DFT results

DFT-HSE06 gives LaScO3 (R-3c) a theoretical band gap of 5.84 eV. Measurements on LaScO3 (Pnma) find a band gap of 6.0 eV (onset of optical conductivity).